At the SevenNet-0 (machine-learned potential) level, Cd3Mg4O7 (Imm2) shows an energy of formation of -1.94 eV per atom.
According to PBE+D3, Sn (Pm-3m) (remark: doubtful) has a density of states within about 0.4 eV of the Fermi level of 0.585 states/eV per atom.
According to PET-OMat-S (machine-learned potential), TaMnB4 (Pmmm) has a shear modulus (Hill average) of 148.6 GPa, a Young's modulus (Hill average) of 374.9 GPa and a highest zone-centre vibration of the computed cell of 941.6 cm⁻¹.
According to r2SCAN meta-GGA, Zn5SeTe4 (Imm2) (+1.5% biaxial strain parallel to (001)) has an energy relative to the unstrained cell of 2.571 meV/atom and a mean in-plane stress, positive in tension of 1.017 GPa.
According to RPBE, an isolated sheet of SnSeS (remark: doubtful) has an ionization potential of 6.35 eV.
According to DFT-LDA, YNbO4 (Cmmm) (P = 1.5 GPa) has a volume of 12.7 Å³ per atom. As measured, YNbO4 (C2/c) at ambient pressure has a volume of 12.36 Å³/atom (diffraction).
At the DFT (PBEsol) level, La2ScAlO6 (R-3) (+1.6% biaxial strain parallel to (0001)) shows a volume of 12.2 Å³ per atom.
At the DFT-LDA level, 2H-SiGe shows an energy of formation of 0.03 eV per atom.